DFT results

According to MS-PBEl, Co<sub>9</sub>Fe<sub>2</sub>Pd [No. 156] has a calculated band-gap energy of 0.00 eV.
At the hybrid DFT (HSE06) level, CuKS<sub>3</sub>U [No. 63] (under uniaxial strain of +1.5% in the [001] direction) (remark: doubtful) shows a calculated band-gap energy of 2.18 eV.
At the mTASK level, Bi<sub>3</sub>SbSeTe<sub>5</sub> [No. 6] (under biaxial strain of +1% in the (001) plane, other dimensions fixed) shows a calculated band-gap energy of 0.86 eV.
At the hybrid DFT (HSE06) level, CaMg<sub>4</sub>O<sub>6</sub>Sr [No. 12] (under biaxial strain of +1.5% in the (001) plane, other dimensions fixed) shows a calculated band-gap energy of 4.81 eV.
At the HSE06+D3(BJ) level, C<sub>9</sub>H<sub>9</sub>ClN<sub>2</sub>O<sub>2</sub> [No. 2] (under biaxial strain of +0.8% in the (001) plane) shows a calculated band-gap energy of 3.48 eV.
At the DFT (PBEsol) level, Ti2MoWAg6Al6 [Fmmm] (+2.4% uniaxial strain along [010]) shows a calculated band-gap energy of 0.00 eV.
According to hybrid DFT (HSE06), Sc3CoIn [P63/mmc] has a calculated band-gap energy of 0.00 eV.
At the HSE06+D3(BJ) level, downeyite (selenious anhydride) (+2.25% [110]/[001] shear strain) shows a calculated band-gap energy of 5.02 eV.
According to hybrid DFT (HSE06), Tl<sub>2</sub>S<sub>5</sub> (dithallium pentasulfide) [No. 12] (with the lattice vectors of Tl<sub>2</sub>Se<sub>5</sub>) has a calculated band-gap energy of 1.14 eV. In experiments on unstrained Tl2S5 (phase not stated), the band gap is 1.5 eV.
According to rev-vdW-DF2, S<sub>6</sub>TiZr<sub>2</sub> [No. 162] (P-31m chemical order, 67% hetero-pairs) has a calculated band-gap energy of 0.40 eV.
According to DFT (PBEsol), BaNb<sub>2</sub>O<sub>6</sub>Sr [No. 225] has a calculated band-gap energy of 0.00 eV.
At the hybrid DFT (HSE06) level, Cu<sub>3</sub>LaO<sub>4</sub> [No. 223] (under an applied pressure of 12 GPa) shows a calculated band-gap energy of 0.00 eV.
According to DSH, Bi<sub>2</sub>O<sub>3</sub> (bismuth sesquioxide) [No. 159] (under biaxial strain of -1.2% in the (0001) plane) has a calculated band-gap energy of 2.67 eV. Measurements on unstrained Bi2O3 (phase not stated) find a band gap of 2.8 eV (300 K, direct).
According to r²SCAN+D3(BJ)-ATM, Al<sub>5</sub>AsGaN<sub>5</sub> [No. 1] (under biaxial strain of -2.4% in the (001) plane) has a calculated band-gap energy of 1.57 eV.
At the PBEsol+DMFT level, MnNa<sub>2</sub>S<sub>4</sub>Sn [No. 82] shows a calculated band-gap energy of 1.99 eV. Measurements on NaSn0.5Mn0.5S2 (alloy, trigonal, R-3m) find a band gap of 0.7 eV.
According to r²SCAN+rVV10, CCuNO [No. 8] has a calculated band-gap energy of 2.50 eV.
According to hybrid DFT (HSE06), Mg<sub>2</sub>MnO<sub>6</sub>Te [No. 1] (moments aligned in the same direction) has a calculated band-gap energy of 2.18 eV.
According to DFT (PBEsol), Ta<sub>5</sub>W<sub>2</sub> [No. 12] has a calculated band-gap energy of 0.00 eV.
At the M05-2X level, Hg<sub>4</sub>PbSe<sub>5</sub> [No. 119] shows a calculated band-gap energy of 2.52 eV.
At the hybrid DFT (HSE06) level, monoclinic Ba<sub>2</sub>BiO<sub>6</sub>Ta (under uniaxial strain of -1% in the [100] direction) shows a calculated band-gap energy of 3.40 eV. When Ba2BiO6Ta (R-3) is measured, the band gap is 3.2 eV (film, 40 nm, optical absorption).
According to TASK, Al<sub>6</sub>CoGe<sub>2</sub> [No. 190] has a calculated band-gap energy of 0.00 eV.
At the PBEsol+DMFT level, β-chromium heminitride [No. 162] (under uniaxial strain of +1% in the [1-100] direction) shows a calculated band-gap energy of 0.00 eV. Experiment gives unstrained Cr2N (P-31m) a band gap of 0 eV (metallic, no gap).
According to MGGAC, Y4SiGeSe2 [Cmmm] (on the lattice of Y4SiGeTe2) has a calculated band-gap energy of 0.00 eV.
At the hybrid DFT (HSE06) level, 3C-metallic silver (under biaxial strain of +1.5% in the (110) plane) shows a calculated band-gap energy of 0.00 eV. Experimentally, unstrained Ag (Fm-3m) has a band gap of 0 eV (a metal, no gap).